{"compound": "K4MgBr6", "space_group": "R-3c", "method": "DFT-HSE06", "calculated bandgap energy [eV]": 5.39}
{"compound": "Sr3TiO5", "space_group": "I4/mcm, No. 140", "system": "start: r²SCAN", "method": "GW (G₀W₀@r²SCAN)", "calculated bandgap energy [eV]": 5.54}
{"compound": "TmYO2(O2)", "space_group": "Cm, No. 8", "method": "DFT-HSE06", "remark": "4f levels left out", "calculated bandgap energy [eV]": 5.89}
{"compound": "LiNbO3-type zinc metastannate", "method": "DFT-HSE06", "calculated bandgap energy [eV]": 3.19, "lab value": "band gap 3.4 eV"}
{"compound": "CaNi4P3", "space_group": "P4/mmm", "method": "DFT-r2SCAN", "calculated bandgap energy [eV]": 0.00}
{"compound": "AlTe", "space_group": "P63/mmc", "method": "DFT-HSE06", "calculated bandgap energy [eV]": 1.42}
{"compound": "BiAsTe3", "space_group": "Pnma, No. 62", "method": "DFT-HSE06", "calculated bandgap energy [eV]": 1.06}
{"compound": "SrNi7Al16O32", "space_group": "C2, No. 5", "method": "r²SCAN+U", "calculated bandgap energy [eV]": 3.07}
{"compound": "La3AlGe", "space_group": "Pmc21, No. 26", "method": "DFT-r2SCAN", "calculated bandgap energy [eV]": 0.00}
{"compound": "DyTiO3Cl", "space_group": "C2/m", "method": "DFT-HSE06", "remark": "4f levels left out", "calculated bandgap energy [eV]": 4.92}
{"compound": "CaSeO3 (calcium selenite)", "space_group": "P21/c, No. 14", "method": "r²SCAN+rVV10", "calculated bandgap energy [eV]": 4.76}
{"compound": "Lu2O2Se", "space_group": "P-3m1", "method": "r²SCANh", "calculated bandgap energy [eV]": 3.09}
{"compound": "SrCdSi2P4", "space_group": "I-4, No. 82", "method": "DFT-r2SCAN", "calculated bandgap energy [eV]": 0.66}
{"compound": "Sc8OsCu2", "space_group": "C2/m, No. 12", "method": "DFT-r2SCAN", "calculated bandgap energy [eV]": 0.00}
{"compound": "SrCa2F6", "space_group": "I4/mmm", "method": "DFT-HSE06", "calculated bandgap energy [eV]": 9.16}
{"compound": "BaSnS3", "space_group": "Pnma, No. 62", "method": "DFT-HSE06", "calculated bandgap energy [eV]": 1.72}
{"compound": "MoSeS (molybdenum sulfide selenide)", "space_group": "Pnma, No. 62", "method": "DFT-HSE06", "calculated bandgap energy [eV]": 1.49, "lab value": "MoSeS (P3m1): optical gap 1.68 eV (film, 1 layer, photoluminescence)"}
{"compound": "monoclinic lanthanum tantalate", "space_group": "P21/c, No. 14", "method": "DFT-HSE06", "calculated bandgap energy [eV]": 5.06}
{"compound": "Mg2ZnAs2", "space_group": "P3m1, No. 156", "method": "DFT-HSE06", "calculated bandgap energy [eV]": 1.15}
{"compound": "Kurrol's salt (sodium metaphosphate)", "space_group": "P21/c, No. 14", "method": "DFT-HSE06", "calculated bandgap energy [eV]": 7.15}
{"compound": "lizardite-1T (Mg3Si2O5(OH)4)", "method": "DD-r²SCANH", "calculated bandgap energy [eV]": 8.88}
{"compound": "scheelite-type calcium molybdate", "space_group": "I41/a, No. 88", "method": "DFT-HSE06", "calculated bandgap energy [eV]": 5.07, "lab value": "band gap 4.76 eV (single crystal, optical absorption edge)"}
{"compound": "Bi2InNbO7", "space_group": "Pmma, No. 51", "system": "nonmagnetic calculation", "method": "DFT-HSE06", "calculated bandgap energy [eV]": 3.15, "lab value": "Bi2InNbO7 (Fd-3m): optical gap 2.7 eV (powder, diffuse reflectance)"}
{"compound": "Cu2MgSnSe4", "space_group": "I-42m", "method": "DFT-HSE06", "calculated bandgap energy [eV]": 0.96}
{"compound": "Rb5O2F", "space_group": "Cmcm", "method": "DFT-r2SCAN", "calculated bandgap energy [eV]": 0.62}
{"compound": "Ga15CrSi16O48", "space_group": "Cm, No. 8", "method": "DFT-HSE06", "calculated bandgap energy [eV]": 2.95}
{"compound": "HgZn7Ti8N16", "space_group": "P1, No. 1", "method": "r²SCANh", "calculated bandgap energy [eV]": 3.23}
{"compound": "In4GeTe4", "space_group": "I-4, No. 82", "method": "DFT-HSE06", "calculated bandgap energy [eV]": 1.30}
{"compound": "CdC6O4N2H2", "space_group": "P21/c, No. 14", "method": "DFT-HSE06", "calculated bandgap energy [eV]": 4.17}
{"compound": "YAg16In15Se16S16", "space_group": "C2, No. 5", "method": "HSEsol", "calculated bandgap energy [eV]": 1.28}
{"compound": "Sr3Ir2O9", "space_group": "R-3c, No. 167", "method": "DFT-HSE06", "calculated bandgap energy [eV]": 2.24}
{"compound": "Bi3ScO6", "space_group": "R-3, No. 148", "method": "DD-RSH-CAM with spin-orbit coupling", "calculated bandgap energy [eV]": 3.82}